First-principles data

According to r2SCAN meta-GGA, ordered Ge0.75Si0.25O2 (space group Cmmm) (+1% biaxial strain in the (100) plane) has a conduction-band effective mass of 0.29 m_e. In the lab, SiO2 (Fd-3m) shows a volume of 15.04 Å³/atom (diffraction). According to r2SCAN meta-GGA, SiO2 (space group Fd-3m) has a volume per atom of 16.9 Å^3/atom.